Computed values

1. In2AlSrLiP4 [P-42m]: DFT-PBE m_e* 0.10 m₀
2. Zr2N2S [P63/mmc], (11-20) surface, 5.4 Å film: DFT-r2SCAN calculated lowest direct bandgap 1.864 eV
3. Pd2SiGe [Pmc21]: SevenNet-0 (machine-learned potential) volume per atom 16 Å³ per atom
4. rocksalt YSb: AM05 electronic DOS in a window of about ±0.2 eV centered on the Fermi energy 0.150 states/eV per atom
5. SnPb2I6 [P-3m1], S substituting for I (site 1 of 3), 1-in-24 replacement: PBE+D3(BJ) (remark: doubtful: the moment doesn't fit the electron count, so bands are partly filled on this k-mesh) net spin magnetization integrated over the cell 0.896 μB, maximum site-projected spin moment 0.197 μB
6. MnNaP (100) [P4/nmm], thickness t = 11.1 Å: DFT-PBEsol net magnetization 0.6 μB/atom
7. Pd2TeS3 (001) [P21], thickness t = 6.2 Å: DFT-r2SCAN (remark: doubtful: the cells may differ in a second way, such as a distortion that only some of them made, so their differences needn't come from the stated change) WF 5.1 eV
8. zincblende ZnS, Cl substituting for S, 1-in-16 replacement: DFT-r2SCAN ΔE_sub 2.1 eV
9. α-cristobalite SiO2 (001), thickness t = 5.3 Å: DFT-PBE average distance from each atom to its closest neighbor 1.587 angstrom, extent of the slab's atomic coordinates along the surface normal 4.476 angstrom, minimum nearest-neighbour distance 1.534 angstrom
10. ZnMg3O4 (11-20) [P3m1], thickness t = 8.0 Å: revPBE (remark: doubtful: it includes the strain energy of another functional's geometry) surface formation energy 1.3 J/m^2
11. C [Fd-3m]: DFT (LDA) calculated band gap 4.2 eV; vs measured: band gap = 5.33 eV (diamond)
12. cubic perovskite AlYO3: SevenNet-0 (machine-learned potential) volume per atom 10 Å³ per atom; vs measured: AlYO3 (P63/mmc): volume = 12.34 Å³/atom (diffraction)